Cs2AgBiBr6 (caesium silver bismuth bromide) in Fm-3m
functional: DFT (PBEsol)
calculated largest Eg near the Fermi energy: 1.099 eV
calculated energy gap between occupied and unoccupied states: 1.099 eV
experimental value: band gap 2.12 eV (cubic double perovskite, single crystal, 300 K, UV-visible absorption)